r²SCAN run on Ir3PtZnGa3 in P4mm, (104) surface finished: surface energy = 1.4 J/m^2
r²SCAN run on Al13Ga8Li8Mg2N31SiSr8 in P1, No. 1, neutral vacant gallium site, gallium-rich environment finished: defect formation energy = 2.5 eV
r²SCAN run on Sn3Th3Y2 in P63/mcm, No. 193 finished: net spin moment = 0.0 μB/atom
r²SCAN run on GaGePt2 in P21, No. 4 finished: net spin moment = 0.0 μB/atom
r²SCAN run on NaO4TiV in Pnma, No. 62, (001) surface plane finished: ionization potential (IP) = 3.9 eV
r²SCAN run on Sr3Ta2O8 in C2/c, (11-1) surface finished: surface energy = 0.6 J/m^2
r2SCAN+U run on NiV2O6 in C2/m finished: density = 3.79 g/cm^3, E_hull (compound itself excluded from the hull) = 15 meV per atom
r2SCAN+U run on wurtzite BeO in P63mc finished: mean atomic volume = 7 Å³/atom [measured: volume 6.90 Å³/atom (diffraction)]
r²SCAN run on Al8Ca4IrLa4Pd31 in Pmmm, No. 47, (001) surface plane finished: surface energy = 1.2 J/m^2
r²SCAN run on TlInF4 in C2/c finished: net spin moment = 0.0 μB/atom
r²SCAN run on N4YZr3 in Pm-3m, No. 221 finished: specific surface energy of the easiest face in its most favourable termination = 1.22 J/m^2, Φ (lowest-energy face, lowest-energy termination) = 1.60 eV
r2SCAN+rVV10 run on B2F6Te in P21, No. 4 finished: mean atomic volume = 17 Å³/atom
r²SCAN run on CsO2Sc4SnTe2 in Amm2, No. 38 finished: formation energy per atom = -2.0 eV atom⁻¹
r2SCAN+rVV10 run on GaTe in P-3m1 finished: formation energy per atom = -0.4 eV atom⁻¹ [measured: GaTe (C2/m): formation enthalpy -78.8 kJ/mol (298 K, calorimetry)]
r²SCAN run on BaNi4Sr3 in P3m1, No. 156 finished: compression modulus = 26 GPa
r²SCAN run on BiMgO6Sb in P42nm, No. 102, (211) surface plane (remark: may be polar) finished: surface energy = 1.4 J/m^2
r2SCAN+rVV10 run on Ru4Ir6Sb11Te9 in P1 finished: shear modulus = 76 GPa, tensile modulus = 190 GPa
r2SCAN+rVV10 run on C3In2Nb4 in P-3m1, No. 164 finished: mean atomic volume = 15 Å³/atom
r2SCAN+rVV10 run on Sc2TeS2 in Immm finished: net spin moment = 0.0 μB/atom
PBEsol run on Hf5N10Y4 in R-3m, No. 166 finished: mean atomic volume = 13 Å³/atom
r²SCAN run on TaPt8Cu3 in C2/m finished: density = 18.37 g/cm^3, E_hull (compound itself excluded from the hull) = 52 meV per atom, cohesive energy = 5.77 eV atom⁻¹, density of states at the Fermi energy = 0.46 per eV per atom
r²SCAN run on Au2N3Ta4 in P63/mmc, No. 194 finished: density = 16.42 g/cm^3, E_hull (compound itself excluded from the hull) = 60 meV per atom, cohesive energy = 6.78 eV atom⁻¹, density of states at the Fermi energy = 0.13 per eV per atom
HSE06 with spin-orbit coupling where it matters, averaged at 300 K, over all directions run on BeCu2Se4Si in I-4, No. 82 finished: average effective mass of holes with the HSE06 hybrid functional = 0.62 m_e
the study of a defect (r2SCAN, against HSE06's band edges, with one trapped carrier's self-interaction removed) run on ClInS2Zn in I-4, No. 82, substitutional lithium on the zinc site finished: defect formation enthalpy at mid-gap EF under the growth conditions most favourable to the defect = 0.55 eV